Simulation summary

compound & symmetry & case & theory & result & experimental value \\
\hline
Sc$_5$B$_2$N$_7$ & #160 & - & r2SCAN & density ρ 3.335 g/cm³; mean nearest-neighbor separation 1.876 angstrom; lattice parameter along the a axis 3.268 angstrom; cell length c 55.64 angstrom; mean distance between the scandium site and the 4 closest atoms 2.063 angstrom & - \\
Mo$_2$S$_3$Se & #156 & - & rVV10 & density ρ 5.343 g/cm³; mean nearest-neighbor separation 2.473 angstrom; lattice parameter along the a axis 3.279 angstrom; cell length c 12.25 angstrom; mean distance between the molybdenum site and the 6 closest atoms 2.486 angstrom & - \\
NbMo & Pm-3m & - & r2SCAN & density ρ 9.395 g/cm³; mean nearest-neighbor separation 2.788 angstrom; lattice parameter along the a axis 3.220 angstrom; shortest interatomic distance involving Mo 2.788 angstrom & - \\
cubic strontium titanium trioxide & #221 & under biaxial strain of +2% in the (001) plane & LDA & density ρ 5.141 g/cm³; mean nearest-neighbor separation 2.100 angstrom; shortest center-to-vertex distance in the O coordination polyhedron 1.910 angstrom; distance from O to its farthest first-shell neighbor 1.969 angstrom; strain perpendicular to the (001) plane -1.080 % & unstrained SrTiO3 (Pm-3m): density = 5.13 g/cm³ (specific gravity) \\
SnHfS$_3$Se & #156 & - & rVV10 & density ρ 5.425 g/cm³; mean nearest-neighbor separation 2.618 angstrom; lattice parameter along the a axis 3.734 angstrom; cell length c 11.97 angstrom; mean distance between the hafnium site and the 6 closest atoms 2.638 angstrom & - \\
AgCsO & #139 & relaxed from I4/m & PBEsol & density ρ 5.407 g/cm³; mean nearest-neighbor separation 2.338 angstrom; lattice parameter along the a axis 10.13 angstrom; cell length c 6.146 angstrom; shortest interatomic distance involving Ag 2.035 angstrom & a = 10.243, c = 6.168 Å (diffraction); AgCsO (KAgO type, I-4): density = 5.26 g/cm³ (X-ray density) \\
europium digermanide (EuGe$_2$) & #164 & - & PBEsol & density ρ 7.364 g/cm³; mean nearest-neighbor separation 2.700 angstrom; lattice parameter along the a axis 4.140 angstrom; cell length c 4.514 angstrom; mean distance between the europium site and the 6 closest atoms 3.002 angstrom & density = 6.67 g/cm³ (hexagonal, EuGe2 type, pycnometry), a = 4.102, c = 4.995 Å (hexagonal, EuGe2 type) \\
TaSiC$_2$ & #156 & ordering with P3m1 symmetry, 25% of pairs unlike & PBEsol & density ρ 7.967 g/cm³; mean nearest-neighbor separation 1.961 angstrom; lattice parameter along the a axis 3.204 angstrom; cell length c 21.85 angstrom & - \\